Calculated properties

1. MoReS4, sheet, -3% biaxial strain in its plane: DFT (LDA) density of states within about 0.2 eV of the Fermi level 0.433 states/eV per atom, energy relative to the unstrained cell 21.92 meV/atom, mean in-plane stress, positive in tension -4.632 N/m
2. magnesium zinc oxide MgZnO2 [P3m1]: HSE06@PBE calculated band gap 3.46 eV [lab value: MgZnO2 (alloy, P63mc): band gap 4.5 eV (film)]
3. tungsten titanium molybdenum silicide W3Ti4MoSi8 [Pm], biaxial ε_∥ = +0.8%, (010) plane: DFT-PBEsol volume 14.3 Å³ per atom
4. cadmium tin oxide CdSnO2 [P4mm]: PBE+D3(BJ) density 6.416 g/cm³, mean distance to the nearest neighbour 2.221 Å, lattice constant a 3.968 Å, lattice constant c 4.326 Å, mean distance from the Cd site to its 4 nearest neighbours 2.243 Å